First-principles data

CdGeO₃ ilmenite by HSE06 -> theoretical VBM–CBM gap 3.4 eV
Lu₂O₆U (space group Immm, no. 71) by HSE06 -> theoretical VBM–CBM gap 2.8 eV
ordered Cd₀.₅Zn₀.₅GeAs₂ (space group I4̄, no. 82) by HSE06 -> theoretical VBM–CBM gap 0.7 eV
C₃N₆Sc₂ (space group R3̄c, no. 167) by DD-RSH-CAM -> theoretical VBM–CBM gap 6.0 eV
MnO₄V (space group C2/c, no. 15) by r2SCANh -> theoretical VBM–CBM gap 2.1 eV
Tl2HgSnSe4 (space group I-42m) by HSE06 -> theoretical VBM–CBM gap 1.1 eV [experimental value: band gap 1.26 eV]
PbS₂Ti (space group R3̄m, no. 166) by r2SCAN+rVV10 -> theoretical VBM–CBM gap 0.0 eV
Magnéli phase O₉V₅ (space group P1̄, no. 2) by HSE06 -> theoretical VBM–CBM gap 0.8 eV [experimental value: band gap 0.2 eV]
O₂SSc₂ (space group P6₃/mmc, no. 194) by an optimally tuned hybrid -> theoretical VBM–CBM gap 3.8 eV
InTe₃Y (space group Ama2, no. 40) by HSE06 -> theoretical VBM–CBM gap 1.4 eV
AsSe2 (space group C2) by HSE06 -> theoretical VBM–CBM gap 2.0 eV
Cs₂Te₃ (space group Cmc2₁, no. 36) by G0W0 with spin-orbit coupling -> theoretical VBM–CBM gap 1.4 eV
ordered CuAlSe₁.₅S₀.₅ (space group C2, no. 5) by HSE06 -> theoretical VBM–CBM gap 2.5 eV
Al₅Sb₃Te₃ (space group Pmm2, no. 25) by r2SCAN -> theoretical VBM–CBM gap 1.2 eV
In2SnTe (space group I-42d) by r2SCAN+rVV10 (remark: without spin-orbit coupling) -> theoretical VBM–CBM gap 0.1 eV
LiAuS (space group Fddd) by HSE06 -> theoretical VBM–CBM gap 2.1 eV
Ag₉AlS₆ (space group P1, no. 1) by HSE06 -> theoretical VBM–CBM gap 1.0 eV
Zn2GeSiN4 (space group P21) by r2SCAN -> theoretical VBM–CBM gap 3.2 eV
Pb₄S₄SnTe (space group R3m, no. 160) by HSE06 -> theoretical VBM–CBM gap 0.6 eV
La4O4S3 (space group Amm2) by HSE06 -> theoretical VBM–CBM gap 3.4 eV
ScIn2Cl5 (space group Pnma) by HSE06 -> theoretical VBM–CBM gap 3.8 eV
As₂SSe₂ (space group C2/m, no. 12) by r2SCAN+rVV10 -> theoretical VBM–CBM gap 0.8 eV [experimental value: As2SSe2 (amorphous): optical gap 1.62 eV (298 K, glass; edge at 15% transmission, 0.178 cm thick (absorption about 8 cm-1), optical transmission)]
N₃Ti₂Y (space group I4/mmm, no. 139) by r2SCAN -> theoretical VBM–CBM gap 0.0 eV
AgInSeTe (space group I2₁2₁2₁, no. 24) by HSE06 -> theoretical VBM–CBM gap 0.9 eV
CaRh₂Si₂ (space group I4/mmm, no. 139) by r2SCAN -> theoretical VBM–CBM gap 0.0 eV
Mn₄O₉Sb₂ (space group P3̄c1, no. 165) by HSE06 -> theoretical VBM–CBM gap 2.2 eV
AuSSb (space group Pca2₁, no. 29) by HSE06 -> theoretical VBM–CBM gap 0.9 eV
Cu₂GeHgTe₄ (space group I4̄, no. 82) by r2SCAN -> theoretical VBM–CBM gap 0.0 eV
Al₂GeMgN₄ (space group Pmn2₁, no. 31) by HSE06 -> theoretical VBM–CBM gap 4.8 eV
Sr2PbO4-type Cd₂O₄Sn by r2SCAN -> theoretical VBM–CBM gap 1.1 eV
InLi₅S₄ (space group P2₁/m, no. 11) by r2SCANh -> theoretical VBM–CBM gap 3.7 eV
Nd3Ta2N6 (space group I4/mmm), no spin by r2SCAN (remark: 4f levels left out) -> theoretical VBM–CBM gap 0.0 eV